Formula; Symmetry; System; Theory; Remark; Result; expt.
Hf2TiTe6; P-3m1; under biaxial strain of -1% in the (0001) plane; optB88-vdW; -; calculated VBM–CBM gap 0.00 eV; -
RbFeTe2; C2/c; -; r2SCAN+rVV10; doubtful: it includes the strain energy of another functional's geometry; E_form -0.62 eV atom⁻¹; -
CaPdCu2; R3m; -; HSE06; -; frequency of the lowest Γ-point optical mode (negative values denote imaginary frequencies) 79.47 cm^-1; -
CoNiVSi3; I2_12_12_1; -; HSE06; -; E_form -0.40 eV atom⁻¹; -
Y2S3; P-3m1; -; PBEsol; -; cell volume per atom 22.6 Å^3/atom; Y2S3 (P21/m): volume = 23.57 Å³/atom (293 K, diffraction)
TiZnAl; P-6m2; -; LDA; -; cell volume per atom 14.6 Å^3/atom; -
In5Ga3As8; R3m; keeping the In5Ga3P8 lattice; r²SCAN; -; calculated VBM–CBM gap 0.57 eV; -
RuPt5; Cmmm; -; LDA; without LO-TO splitting; highest optical phonon frequency at Γ 210 cm^-1; -
BiSb3Te4I4; P3m1; -; rVV10; -; effective mass of electrons 0.48 m₀; -
brownmillerite barium indium oxide; -; +2.4% strain along the [100] axis, no transverse cell relaxation; HSE06; -; calculated VBM–CBM gap 2.08 eV; Ba2In2O5 (Ima2): optical gap = 2.94 eV (at an unstated temperature, by diffuse reflectance spectroscopy, on a polycrystal)
CdZn3TeSSe2; Amm2; -; r2SCAN+rVV10+SOC; doubtful: it includes the strain energy of another functional's geometry; E_form -0.68 eV atom⁻¹; -
Hf2V; P4/nmm; -; PBEsol+DMFT; -; "largest lasting magnetic moment of any d shell in the paramagnetic regime 0.302 μB; largest instantaneous d-shell magnetic moment 1.931 μB; quasiparticle mass renormalization 1.131"; -
MgB2GeO6; R-3; -; PET-OMat-S (machine-learned potential); -; bulk elastic modulus 148 GPa; -
rhombohedral divanadium trioxide; -; +1.6% uniaxial deformation along [0001]; r²SCAN; -; calculated VBM–CBM gap 0.00 eV; unstrained V2O3 (phase not stated): band gap = 0.6 eV (approximate, insulating phase below about 150 K)
Nb2S5; C2/c; -; PET-OMat-S (machine-learned potential); -; frequency of the lowest Γ-point optical mode (negative values denote imaginary frequencies) 45.40 cm^-1; -
KLi2SbS4; I-42m; +3% shear deformation between [110] and [001]; PBEsol; -; static dielectric constant ε0 8.0; -
Mg2Hf2Ti; I4/mmm; -; r²SCAN; without LO-TO splitting; highest optical phonon frequency at Γ 245 cm^-1; -
Mg3Zn2O5; Immm; at 4 GPa; r²SCAN; -; calculated lowest direct band-gap energy E_dir 3.917 eV; -
LuAgO; P4/nmm; -; PBEsol; without LO-TO splitting; highest optical phonon frequency at Γ 568 cm^-1; -
Zr2InN; R3m; -; PBEsol; -; cell volume per atom 17.0 Å^3/atom; -
BaPd2Ga; R-3m; -; LDA; -; "D(E) averaged from about 0.2 eV below to about 0.2 eV above EF 0.454 states/eV per atom; average electron speed at the Fermi level 5.111 10⁵ m/s"; -
K2NaH2F; Cm; under biaxial strain of -1.2% in the (001) plane; r²SCAN; -; "unit cell dimension a 19.14 Å; lattice parameter b 3.680 Å; c 6.549 Å; density 1.866 g/cm^3; average nearest-neighbor distance 2.526 Å; minimum first-shell coordination distance d_min of K 2.581 Å"; -
NaPH2 (sodium phosphanide); Imm2; -; GW (G₀W₀@r2SCAN); -; calculated VBM–CBM gap 3.86 eV; -
Ti3Ru2PtFe3Al3; Imm2; -; PET-OMat-S (machine-learned potential); -; bulk elastic modulus 190 GPa; -